Simulation summary

With r2SCAN, we obtain for hcp titanium a transverse speed of sound of 3.42 km s⁻¹. In the lab, it shows a transverse speed of sound of 3.125 km/s (polycrystal, 295 K).
Calculations on full-Heusler Ni2HfSn (Fm-3m) with r2SCAN yield a transverse speed of sound of 2.23 km s⁻¹.